DFT results

vdW-DF3-opt2 run on Hf1 S2 Se2 Zr1 (Cm), two-dimensional crystal, layer count 3 finished: electron affinity (EA) = 5.3 eV
PBEsol run on In8 Ir1 La2 (P4/mmm), neutral interstitial indium (In(i)), 33-site supercell finished: D(E) averaged from about 0.4 eV below to about 0.4 eV above EF = 0.408 states/eV per atom
PET-MAD-S 1.6 (machine-learned potential) run on (010)-oriented S1 Ti3 surface (Cmcm), film 9.2 angstroms in thickness finished: surface formation energy = 2.1 J/m²
HSE06 run on B2 Ga2 O7 Sr1 (Cmcm), nitrogen substituting for oxygen (NO) (site 4 of 4), dopant: N, 7.14% finished: a-axis lattice constant = 11.81 Å, lattice parameter b = 8.348 Å, cell parameter along the c axis = 5.768 Å, mean dopant–nearest-neighbour distance = 1.465 Å, atomic volume change ΔΩ/Ω0 = 0.805 %
HSE06 run on (11-20)-oriented Ba1 Ge1 Zn1 surface (P63/mmc), film 4.4 angstroms in thickness (remark: doubtful: this k-mesh is coarse for a metal) finished: electron affinity (EA) = 2.1 eV
PBEsol run on Ag2 Ca1 S2 (P-3m1), mercury substituting for silver (HgAg), site fraction 1/18 finished: substitution energy E_sub = 1.0 eV
LDA run on Ti5Si (R32), (10-10) surface, 5.7 Å film (remark: doubtful: it includes the strain energy of another functional's geometry) finished: surface formation energy = 2.4 J/m²
PET-OMat-S (machine-learned potential) run on Pt2 S2 Te4 Zr1 (P3m1), selenium substituting for sulfur (SeS) (site 2 of 2), site fraction 1/8 (remark: doubtful: it includes the strain energy of another functional's geometry) finished: substitution energy E_sub = -0.2 eV
HSE06 run on Cu1 Ga1 La1 Ni1 (R3m), platinum substituting for nickel (PtNi), site fraction 1/8 finished: D(E) averaged from about 0.4 eV below to about 0.4 eV above EF = 0.531 states/eV per atom
PBEsol run on Al4 Ba1 O7 (C2/c), silicon substituting for aluminum (SiAl) (site 2 of 2), site fraction 1/8 finished: calculated widest DOS gap near the Fermi level EF = 3.375 eV, calculated gap between the highest occupied and lowest unoccupied levels = 0.000 eV
r2SCAN+SOC run on LaAuAs (P63/mmc), Sn substituting for As, 1 in 8 finished: D(E) averaged from about 0.4 eV below to about 0.4 eV above EF = 0.602 states/eV per atom
MACE-MPA-0+D3(BJ) (machine-learned potential) run on Cl4 Cs2 Mg1 (I4/mmm) finished: V/N = 31 Å3/atom [measured: Cl4 Cs2 Mg1 (Pnma): volume = 34.72 Å³/atom (diffraction)]